| crystal | space group | system | method | remark | result | observed |
|---|---|---|---|---|---|---|
| O₄PTl₃ | P6₃ | - | DFT-r2SCAN | - | volume 20 Å³ per atom | - |
| Fe2GaAs2 | Pm | - | DFT-r2SCAN | - | bulk modulus 64 GPa | - |
| Mo₄P₇Si₂ | R3m | - | optB88-vdW | - | net moment 0.0 μB per atom | - |
| AlSi2P | R3m | - | DFT-HSE06 | - | net moment 0.0 μB per atom | - |
| As₃Ba₂In₂Pt | P6̄m2 | - | r2SCAN+rVV10 | - | volume 28 Å³ per atom | - |
| Ga₂GeP₄Zn | I4̄2m | temperature: 300, grain: 20 | DFT-r2SCAN | - | lattice thermal conductivity in its best direction at 300 K by the Boltzmann equation in r2SCAN 57.16 W/(m K); mean lattice thermal conductivity with one isotope of each element at 300 K by the Boltzmann equation in r2SCAN 61.15 W/(m K); share of the heat-carrying phonons' scattering that is by four-phonon collisions at 300 K by the Boltzmann equation in r2SCAN 9.6 %; free path beyond which half of the heat is carried at 300 K by the Boltzmann equation in r2SCAN 601.5 nm; lattice thermal conductivity along a at 300 K by the Boltzmann equation in r2SCAN 55.77 W/(m K); lattice thermal conductivity along b at 300 K by the Boltzmann equation in r2SCAN 55.77 W/(m K) | - |
| AuP₃Si₂ | P3m1 | - | HSEsol | - | volume 18 Å³ per atom | - |
| ZnTa2O6 | R3 | - | r2SCANh | without LO-TO splitting | top optical phonon 952 cm⁻¹ | - |
| AuCo₄Cu₃O₈ | P6̄m2 | - | r2SCAN+U | - | shear modulus 75 GPa; Young's modulus 200 GPa | - |
| Ruddlesden-Popper Ba2SnO4 | I4/mmm | temperature: 300 | r2SCAN+rVV10 | - | lattice thermal conductivity along c at 300 K by the Boltzmann equation in r2SCAN 5.41 W/(m K) | - |
| BrClCsInO₃Te | P1̄ | - | DFT-HSE06 | - | energy of formation -1.4 eV per atom | - |
| BeWO4 | I-4 | - | r2SCAN+rVV10 | - | net moment 0.0 μB per atom | - |
| BeMgP₄Sn₂ | I4̄ | - | PBEsol, with the gap widened to HSE06's | - | electronic permittivity with the gap widened to HSE06's 9.0; static permittivity with the gap widened to HSE06's 11.4 | - |
| CaRe4B4 | P42/n | gap: HSE06 | PBEsol, with independent particles | - | thickness for an optical density of 3 at 193 nm 50 nm; film's refractive index n at 193 nm 1.93; film's extinction coefficient k at 193 nm 2.11 | - |
| Hg₃S₄Tl₂ | P4̄3m | - | DFT-r2SCAN | - | theoretical band gap 0.0 eV | Hg3S4Tl2 (C2/c): optical gap 2.05 eV (at an unstated temperature) |
| Ba₈Fe₇GaO₂₈Si₄ | P1 | (010) slab | r2SCAN+U | - | surface energy 0.8 J/m² | - |